Computed values

A neutral C interstitial in Zr2CSn MAX phase (P63/mmc) (32-atom cell) was studied in r²SCAN+D3(BJ), where its electronic DOS in a window of about ±0.4 eV centered on the Fermi energy equals 0.353 states/eV per atom.
Within optB86b-vdW, the (100) surface of InAlP2 (P-4m2) (14.0 Å film) is found to have an E_vac − E_VBM of 5.43 eV.
Within GGA-PBEsol, the neutral N vacancy (V_N) (site 3 of 6) in Al5 In1 N6 (P3m1, #156) (48 atoms/cell) is found to have an average outward relaxation of the first-neighbor shell around the defect of 0.027 Å and a maximum atomic displacement in the host lattice of 0.056 Å.
Within GGA-PBEsol, Pb substituting for In (Pb_In) (next to 1 In, 1 S and 2 Se) in a sheet of Ga1 In3 S1 Se3 (x_Pb = 8.33%) is found to have a WF of 4.85 eV.
Within PBE+D4, Ga8Te4Se3S (P3m1) is found to have a theoretical electronic gap between occupied and empty levels of 0.125 eV.
The (110) facet of Co2 Sn1 V1 (Fm-3m, #225) (8.4 Å thick) was studied in GGA-PBEsol, where its WF equals 4.57 eV.
zinc-blende AlP was studied in PBE0@PBE, where its theoretical band-gap energy equals 2.95 eV. When AlP (F-43m) is measured, the band gap is 2.45 eV (zincblende, 298 K, indirect).
A (0001) film of Ag (about 14 Å thick, with Cu for the outermost Ag) was studied in WC, where its electronic DOS in a window of about ±0.2 eV centered on the Fermi energy equals 0.321 states/eV per atom.
A sheet of Se1 Te1 Zr1 (P-3m1, #164) (number of layers: 3) was studied in PBE+D3(BJ) (remark: doubtful), where its WF equals 4.89 eV.
dhcp Co (P63/mmc) was studied in MACE-MPA-0 (machine-learned potential), where its cell volume per atom equals 10.9 Å^3/atom. Measurements on Co (Fm-3m) find a volume of 11.17 Å³/atom (diffraction).
Within r²SCAN, As3 Ga4 Sb1 (P-43m, #215) is found to have an empirically estimated Vickers hardness of 6.532 GPa, a longitudinal sound speed in the polycrystalline material of 4.817 km/s, an aggregate shear-wave velocity V_S of 2.841 km/s and an elastic-constant Debye temperature T_D of 323.9 K.
The (001) facet of Bi1 Pb1 (Fm-3m, #225) (12.8 Å thick) was studied in PET-OMAD-S (machine-learned potential), where its surface formation energy equals 0.23 J m-2.
Within GGA-PBE, Br1 O2 Pb1 Sb1 (I4mm, #107) is found to have a cell volume per atom of 20.6 Å^3/atom.
Within r²SCAN, the (110) surface of Li (Im-3m) (7.3 Å film) is found to have a theoretical band-gap energy of 0.00 eV. Experimentally, bulk Li (bcc, Im-3m) has a band gap of 0 eV (a metal, no gap).
Ge9 P2 Si25 (Cm, #8) (middle dopant–dopant configuration) was studied in r²SCAN (remark: doubtful), where its pair interaction energy (negative = attractive) equals -0.086 eV.
The (11-20) facet of Cd1 Hg1 S2 (R3m, #160) (4.1 Å thick) was studied in PET-OMat-S (machine-learned potential), where its surface formation energy equals 0.20 J m-2.
The (010) facet of Mo1 Ta2 W2 (Cm, #8) (9.0 Å thick) was studied in GGA-PBEsol, where its electronic DOS in a window of about ±0.2 eV centered on the Fermi energy equals 0.758 states/eV per atom.
The neutral Mo vacancy (V_Mo) in Mo1 Si4 W1 (Cmmm, #65) (36-atom supercell, elemental reference states) was studied in r²SCAN, where its E_form equals 3.90 eV.
Within PBE+D3, the (100) facet of As1 Ga3 N2 (I-4m2, #119) (3.5 Å thick) (remark: doubtful: it includes the strain energy of another functional's geometry) is found to have a surface formation energy of 0.64 J m-2.
The (11-20) facet of Ag1 In1 Te2 (R3m, #160) (4.4 Å thick) was studied in PW91 (remark: doubtful: it includes the strain energy of another functional's geometry), where its surface formation energy equals 0.11 J m-2.
Within LDA, the neutral Hf vacancy (V_Hf) in Ba2 Hf1 O6 Zr1 (P4/mmm, #123) (40 atoms/cell) (remark: doubtful: the moment doesn't fit the electron count, so bands are partly filled on this k-mesh) is found to have a net spin magnetic moment per cell of 3.748 μ_B and a maximum site-projected spin moment of 0.273 μ_B.
Hf substituting for Nb (Hf_Nb) (site 1 of 2) in C4 Nb2 Ta1 Ti1 (P2/m, #10) (x_Hf = 12.5%) was studied in RPBE, where its electronic DOS in a window of about ±0.4 eV centered on the Fermi energy equals 0.324 states/eV per atom.
Within rev-vdW-DF2, the (100) facet of S1 Se1 Ti2 (Imm2, #44) (8.2 Å thick) is found to have a WF of 3.93 eV.
Within GGA-PBE, Sn substituting for Ga (Sn_Ga) (site 2 of 3) in As1 Ga3 P2 (P2_1, #4) (substitution level 1/12) (remark: doubtful: it includes the strain energy of another functional's geometry) is found to have a ΔE_sub of 1.47 eV.